First-principles data

1. In4Co [I4/m], on the lattice of Mg4Co: SevenNet-l3i5 (machine-learned potential) lowest optical-branch frequency at the BZ center (negative for an imaginary mode) 56.06 cm^-1
2. PtNb₂ [#140], lattice fixed to that of Nb₂Co: r2SCAN mean nearest-neighbour distance 2.548 Å, ⟨d_NN⟩ (Pt site, 10-fold coordination) 2.605 Å
3. Ga₂In₅P₇ [#119]: r2SCAN (remark: without LO-TO splitting) highest optical phonon frequency at Γ 355 cm^-1
4. In₄NAs₃ [#156]: TM volume 24.7 Å3/atom
5. GaInN₂ [#31]: HISS computed band-gap energy 2.27 eV [measured: In0.5Ga0.5N (alloy, wurtzite, P63mc): band gap = 1.75 eV (film, 295 K, optical absorption)]
6. Au₂Ta₃ [#139]: HSE06 computed band-gap energy 0.00 eV
7. Ga₃P₂Sb [#44]: GAM computed band-gap energy 0.98 eV [measured: Ga3P2Sb (alloy, F-43m): band gap = 1.7 eV (film, spectroscopic ellipsometry)]
8. InAl3SbAs3 [P3m1]: LC-ωPBE computed direct band gap 5.597 eV